Task: estimate the DFT (PBE) result for a neutral lithium vacancy in LiF (54-site supercell).
Answer: mean outward shift of the defect site's first shell of neighbours 0.106 Å and largest shift of a host atom 0.107 Å

Task: estimate the r2SCAN meta-GGA result for Pt3TeSe3S2 [R3] (remark: doubtful: it includes the strain energy of another functional's geometry).
Answer: energy of mixing from Pt3Se4S2 and Pt3Te4S2 in the R3 structure -1.994 meV/atom

Task: estimate the WC result for ordered Si0.5Sn0.5 [Ama2, No. 40].
Answer: density of states within about 0.2 eV of the Fermi level 0.091 states/eV per atom

Task: estimate the DFT (PBEsol) result for ordered Cs2Sn0.5Ge0.5I6 [R-3m, No. 166].
Answer: volume 42 Å³/atom

Task: estimate the DFT (PBEsol) result for a neutral H interstitial in Zn2TiO4 [P4322] (28-atom cell, from the pure elements).
Answer: defect formation energy 1.1 eV

Task: estimate the DFT (PBE) result for the (10-10) SiPb surface [P63mc, No. 186] (7.7 Å thick film).
Answer: surface energy 0.5 J/m2

Q: What does DFT (PBEsol) give for a neutral Au-on-Sb antisite (site 3 of 3) in Y2AuCuSb4 [P-4m2] (32-atom cell, from the pure elements)?
A: The defect formation energy is 0.7 eV.

Task: estimate the DFT-LDA result for nitrogen on the oxygen site in a sheet of Tl2O (doped with 25% nitrogen).
Answer: work function 4.9 eV

Q: What does DFT (PBE) give for arsenic on the tellurium site (site 3 of 5) in Cd2BeMg2Te5 [Cm, No. 8] (substitution level 1/15)?
A: The calculated widest gap near the Fermi level is 1.327 eV and the calculated gap between filled and empty levels is 0.000 eV.

Q: What does PBE+D3 give for AlInO3 [Cm, No. 8] (remark: doubtful: it includes the strain energy of another functional's geometry)?
A: The energy of formation is -2.2 eV/atom.

Q: What does optB88-vdW give for W3MoS2Se6 [P3m1]?
A: The calculated widest gap near the Fermi level is 0.417 eV and the calculated gap between filled and empty levels is 0.417 eV.

Q: What does r2SCAN meta-GGA give for the (110) ZnCuAgPt surface [Pmm2, No. 25] (11.2 Å thick film)?
A: The density of states within about 0.2 eV of the Fermi level is 0.358 states/eV per atom.

In the lab, Ga4PAs3 (alloy, F-43m) shows a band gap of 1.72 eV (film, photoluminescence).
Task: estimate the HSE06@PBE result for the (010) surface of Ga4PAs3 [Cm] (8.0 Å film).
Answer: calculated band gap 1.7 eV

Q: What does AM05 give for the (101) β-Zn2BaAs2 surface [I4/mmm, No. 139] (7.8 Å thick film)?
A: The electron affinity is 3.6 eV.

Q: What does DFT (PBEsol) give for Mo substituting for Ti in Ti2CGe MAX phase [P63/mmc] (1 in 16) (remark: doubtful: the average over energy may be far from the value at the Fermi level itself, and can even change the other way)?
A: The density of states within about 0.4 eV of the Fermi level is 0.439 states/eV per atom.

Task: estimate the DFT (PBEsol) result for the (11-20) surface of MgZnSe2 [P3m1] (6.1 Å film).
Answer: ionization energy 6.0 eV